Calculated properties

Crystal; Space group; Case; Theory; Average volume per atom [Å^3/atom]; lab value
AuGaO2; P4mm; -; r2SCAN+rVV10; 13.8; -
Cs2Pb2Cl3Br3; Cm; (100) biaxial strain, ε = -1.6%; PET-OMAD-S+D3(BJ) (machine-learned potential); 36.3; -
Ga3AlO6; Cm; (001) biaxial strain, ε = +3%; DFT (PBE); 11.1; -
MgZnS2; P-4m2; -; DFT (PBEsol); 21.2; -
BiSb3Se6; R3m; -; PET-OMat-S+D3(BJ) (machine-learned potential); 26.9; -
argutite (germanium(IV) oxide); -; -; PBE+D3; 9.7; volume = 9.21 Å³/atom (diffraction)
ZnNiO2; R-3m; -; PET-OMat-S (machine-learned potential); 9.8; -
YScN2; P4/mmm; -; DFT (r2SCAN); 13.2; -
MgCdSn2O4; Pm; -; DFT (r2SCAN); 16.7; -
Ga3Al4PAs6; Cm; (100) biaxial strain, ε = -2%; DFT (PBE); 22.5; -
Ta7NbC2N2; Pm; (010) biaxial strain, ε = -3.6%; MACE-MPA-0 (machine-learned potential); 13.1; -
ScFeGe; P-62m; spins alternating (0001) planes; DFT (PBE); 16.2; -
Ge2Si9C; P3m1; (0001) biaxial strain, ε = -0.8%; GFN1-xTB (tight binding); 20.5; -
Tl9Sb2AsS9; P3m1; -; DFT (PBE); 30.1; -
NbSi5C3Ge3; P3m1; -; rev-vdW-DF2; 14.8; -
Zn2SeTe; P-4m2; -; Stillinger-Weber (force field); 25.6; -
TiWCP; P-6m2; +1% [0001] uniaxial strain; DFT (PBEsol); 12.3; -
AgAl; P-3m1; -; DFT (PBEsol); 16.4; AgAl (R-3m): volume = 17.18 Å³/atom (diffraction)
TiO2; P3121; -; DFT (r2SCAN); 19.7; TiO2 (P42/mnm): volume = 10.41 Å³/atom (diffraction)
CV2; P-3m1; -; DFT (PBEsol); 10.6; CV2 (Pbcn): volume = 10.99 Å³/atom (diffraction)
dilithium oxide; Fm-3m; (001) biaxial strain, ε = +3.6%; r2SCAN+D3(BJ); 8.5; unstrained Li2O (Fm-3m): volume = 8.19 Å³/atom (diffraction)
indium(II) selenide; P63/mmc; -; PET-OMat-S (machine-learned potential); 26.6; -
V2RuCoSi2; R-3m; (0001) biaxial strain, ε = -0.5%; SevenNet-0 (machine-learned potential); 14.5; -
hafnium titanate; R-3m; -; DFT (PBEsol); 9.8; -